Simulation summary

In experiments on Mg0.25Zn0.75S (alloy, P63mc), the band gap is 3.95 eV (film, 300 K, optical transmission).
Q: What does PBEsol+U give for ordered Mg0.25Zn0.75S (Pmm2, #25)?
A: The theoretical energy gap is 2.62 eV.